Computed values

SevenNet-0 (machine-learned potential) gives tetragonal IrCoLaGe<sub>2</sub> (space group I-4m2, No. 119) (remark: without LO-TO splitting) a highest zone-center phonon frequency of 220 cm-1.
HSE06 hybrid DFT predicts that tetragonal PtPd<sub>5</sub>V<sub>2</sub> (space group I4/mmm, No. 139) (remark: not the ground state) has a transverse speed of sound in a polycrystal of 2.618 km/s and an elastic Debye temperature of 354.5 K.
r2SCAN meta-GGA gives orthorhombic OsV<sub>5</sub> (space group Cmmm, No. 65) a density of 9.313 g/cm³, a mean distance to the nearest neighbour of 2.565 Å, a lattice constant a of 4.239 Å, a lattice constant b of 8.941 Å, a lattice constant c of 4.187 Å and a mean distance from the Os site to its 8 nearest neighbours of 2.576 Å.
r2SCAN meta-GGA predicts that tetragonal Na<sub>2</sub>LiBN<sub>2</sub> (space group I4/mmm, No. 139) has a volume of 13.3 Å³/atom.
GGA-PBEsol predicts that trigonal PdV<sub>2</sub>SrS<sub>8</sub> (space group P-3, No. 147) has a volume of 20.6 Å³/atom.
GGA-PBEsol gives tetragonal Zn<sub>3</sub>Zr<sub>2</sub>Ti (space group P4/mmm, No. 123) a volume of 16.8 Å³/atom.
r2SCAN+rVV10 predicts that SnBrI (space group C2/m) has a mean distance from the Sn site to its 6 nearest neighbours of 3.089 Å.
rMS-RPBEl gives cubic FrAsN<sub>2</sub> (space group Fd-3m, No. 227) a volume of 17.9 Å³/atom.
In the lab, unstrained Pt (Fm-3m) shows a volume of 15.09 Å³/atom (diffraction). EAM (force field) predicts that Pt (+1% isotropic strain within the (110) plane) has a volume of 15.2 Å³/atom.
DFT-LDA predicts that TiMo2TaSi4 (space group Pmm2) (+3% uniaxial strain along [010], other dimensions held) has a density of states within about 0.2 eV of the Fermi level of 0.471 states/eV per atom.
BLYP predicts that orthorhombic Li<sub>2</sub>GeSe<sub>3</sub> (space group Imm2, No. 44) has a formation energy of -0.86 eV/atom.
In experiments on unstrained SrCl2 (Fm-3m), the band gap is 7.5 eV (Cl K and L2). r2SCAN meta-GGA predicts that cubic SrCl<sub>2</sub> (+2.4% isotropic strain within the (111) plane) has a calculated smallest direct gap of 6.013 eV.